Simulation summary

Mg4Hg2SeTe5 in Cm by DFT-r2SCAN → energy of formation -0.8 eV per atom
FePt3Ni12 in P4/mmm by EAM (force field) (remark: without LO-TO splitting) → top optical phonon 304 cm⁻¹
rhombohedral KNbO3 in R3m, +1.5% shear strain between [11-20] and [1-100] by DFT-r2SCAN → energy relative to the unstrained cell 0.672 meV/atom, shear stress 1.090 GPa
LiLaSe2 in R-3m by MACE-MPA-0+D3(BJ) (machine-learned potential) → shear modulus (Hill average) 21.27 GPa, Young's modulus (Hill average) 54.64 GPa, elastic constant C11 79.14 GPa, elastic constant C12 28.33 GPa, elastic constant C13 26.78 GPa, elastic constant C33 61.49 GPa
A15 Mo3Pt in Pm-3n, +1% biaxial strain in the (001) plane by MS1 → volume 16 Å³ per atom [experimental value: unstrained Mo3Pt (Pm-3n): volume 15.50 Å³/atom (diffraction)]
Cu3Ag in Pm-3m, fixed Pt3Ag cell by OFR2 → density of states within about 0.2 eV of the Fermi level 0.371 states/eV per atom, mean Fermi velocity 8.939 10⁵ m/s
SbNSe in P21/c, biaxial ε_∥ = +2%, (001) plane by r2SCAN+D3(BJ) (remark: doubtful) → mean electron mass 0.69 electron masses
InB2P3 in P63/m by DFT (LDA) (remark: doubtful: it includes the strain energy of another functional's geometry) → energy of formation 0.2 eV per atom